Task: estimate the SOGGA result for In$_{3}$BAs$_{3}$Sb (space group Pm, monoclinic).
Answer: volume 25.3 Å³/atom

Q: What does r²SCAN give for Ba3Sr3P3ICl2 (space group Cm)?
A: The mean electronic relative permittivity is 4.987 and the long-wavelength refractive index (mean over directions) is 2.233.

Q: What does TM give for SrCuCl$_{4}$ (space group I4/mcm, tetragonal) (remark: not the ground state)?
A: The largest spin moment on one atom is 0.537 μB.

Task: estimate the PBEsol result for ordered In$_{0.4}$Ga$_{0.6}$As$_{0.4}$Sb$_{0.6}$ (space group Imm2, orthorhombic).
Answer: lowest optical phonon at the zone centre (negative if imaginary) 34.76 cm⁻¹

Q: What does PBEsol give for CrB-type YSi (space group Cmcm, orthorhombic) (+1.6% [100] uniaxial strain, lateral dimensions fixed)?
A: The lowest optical phonon at the zone centre (negative if imaginary) is 146.2 cm⁻¹.

Task: estimate the PBEsol result for ordered ZnSe$_{0.5}$Te$_{0.5}$ (space group Pmn2$_{1}$, orthorhombic).
Answer: electron effective mass 0.08 m_e

Q: What does Stillinger-Weber (force field) give for Cd$_{3}$Zn$_{3}$S$_{2}$Te$_{4}$ (space group P3m1, trigonal) (applied [1$\bar{1}$00]–[0001] shear of +2.25%)?
A: The lowest optical phonon at the zone centre (negative if imaginary) is 30.38 cm⁻¹.

Q: What does evGW0@PBEsol give for NaNbF6 (space group Fm-3m) (on the lattice of InNbF6)?
A: The calculated band gap is 11.58 eV.

Task: estimate the PET-OMat-S (machine-learned potential) result for NaMg$_{2}$AlS$_{4}$ (space group I$\bar{4}$2m, tetragonal) (+1.2% (100) biaxial strain).
Answer: energy relative to the unstrained cell 1.171 meV/atom and mean in-plane stress, positive in tension 0.665 GPa

Q: What does LDA give for ZrTiAu (space group I4mm, tetragonal)?
A: The mean Fermi velocity is 3.285 10⁵ m/s.

Q: What does WC give for ScPdAs (space group F$\bar{4}$3m, cubic)?
A: The electron effective mass is 0.58 m_e.

Task: estimate the r2SCAN+SOC result for MoSnO$_{4}$ (space group P2$_{1}$3, cubic) ((001) in-plane biaxial strain of +3%, no out-of-plane cell relaxation).
Answer: energy relative to the unstrained cell 3.666 meV/atom and mean in-plane stress, positive in tension 1.029 GPa

Task: estimate the PBEsol result for BaAg$_{2}$TiF$_{8}$ (space group P2/m, monoclinic) (+0.75% (100) biaxial strain).
Answer: lowest optical phonon at the zone centre (negative if imaginary) 33.57 cm⁻¹, mean electronic relative permittivity 2.990 and long-wavelength refractive index (mean over directions) 1.729

Q: What does r²SCAN give for alpha-cadmium sulphate?
A: The shear modulus (Hill average) is 29.84 GPa, the Young's modulus (Hill average) is 78.46 GPa, the Poisson's ratio (Hill average) is 0.315, the longitudinal speed of sound in a polycrystal is 4.839 km/s and the transverse speed of sound in a polycrystal is 2.516 km/s.

Q: What does r2SCAN+D3(BJ) give for CuSiSO$_{2}$ (space group Pmc2$_{1}$, orthorhombic) (under 1 GPa pressure)?
A: The volume is 13.7 Å³/atom.

Q: What does PBEsol+DMFT give for LaPd$_{2}$Si (space group R$\bar{3}$m, rhombohedral) (lattice parameters set to LaPd$_{2}$Ga values)?
A: The calculated band gap is 0.00 eV.

Q: What does PBEsol give for SrMgAsBr (space group P4/nmm)?
A: The volume is 26.2 Å³/atom.

Q: What does PBEsol give for Ba$_{4}$As$_{2}$HBr (space group R$\bar{3}$m, rhombohedral) (remark: doubtful)?
A: The static dielectric constant is 19.4.

Q: What does HSE06 give for La$_{2}$YO$_{3}$ (space group P$\bar{3}$m1, trigonal) (+2.4% (0001) biaxial strain)?
A: The lowest optical phonon at the zone centre (negative if imaginary) is 107.6 cm⁻¹.

Task: estimate the M11-L result for K$_{2}$PdH$_{6}$ (space group Fm$\bar{3}$m, cubic).
Answer: electron effective mass 0.59 m_e

Q: What does r²SCAN give for In3Al3Sb2As4 (space group P3m1) (-3% biaxial strain in the (11-20) plane)?
A: The energy relative to the unstrained cell is 19.32 meV/atom and the mean in-plane stress, positive in tension is -3.764 GPa.

Task: estimate the HSE06 result for In$_{2}$Ga$_{2}$Al$_{2}$SbAs$_{5}$ (space group P1, triclinic).
Answer: highest zone-centre vibration of the computed cell 357.9 cm⁻¹ and energy of mixing from InGaAlAs3 and InGaAlSb3 in the Cc structure 7.790 meV/atom

Q: What does MS2 give for Ag$_{3}$Ga (space group Pm$\bar{3}$m, cubic)?
A: The density of states within about 0.2 eV of the Fermi level is 0.314 states/eV per atom and the mean Fermi velocity is 11.21 10⁵ m/s.

Q: What does r²SCAN give for RhAlF6 (space group R-3) (remark: doubtful)?
A: The hole mass (harmonic mean over directions) is 6.190 m_e.

Q: What does HSE06 give for NaSrAlF$_{6}$ (space group P312, trigonal)?
A: The density is 3.291 g/cm³, the lattice constant a is 5.411 Å and the lattice constant c is 5.006 Å.

Task: estimate the SevenNet-0 (machine-learned potential) result for AgHg$_{2}$GaO$_{4}$ (space group I$\bar{4}$2m, tetragonal).
Answer: lowest optical phonon at the zone centre (negative if imaginary) 31.14 cm⁻¹

Task: estimate the PBEsol result for Bi2O2Te (space group I4/mmm).
Answer: volume 19.9 Å³/atom

Q: What does HSE06 give for In$_{2}$YSi$_{2}$ (space group I4/mmm, tetragonal) (remark: doubtful: it includes the strain energy of another functional's geometry)?
A: The formation energy is -0.06 eV/atom.

Q: What does HSE06 give for MoGeSi (space group Fdd2)?
A: The density of states within about 0.2 eV of the Fermi level is 0.066 states/eV per atom.

Task: estimate the PBEsol result for RbNaCdF$_{6}$ (space group P312, trigonal) (applied [11$\bar{2}$0]–[0001] shear of +1.5%).
Answer: density of states within about 0.2 eV of the Fermi level 1.217 states/eV per atom, energy relative to the unstrained cell 0.133 meV/atom and shear stress 0.153 GPa

Task: estimate the HSE12 result for CaScCu$_{2}$Al$_{2}$ (space group P$\bar{3}$m1, trigonal).
Answer: lowest optical phonon at the zone centre (negative if imaginary) 101.8 cm⁻¹

Task: estimate the PBEsol result for ilmenite NiTiO3 (space group R-3) (+4.5% uniaxial strain along [1-100]) (remark: not the ground state).
Answer: magnetic moment 0.40 μB/atom
Measurements on unstrained NiTiO3 (R-3) find a saturation moment per atom of 0.446 μB (in a saturating field, 1.5 K, pulsed-field magnetisation).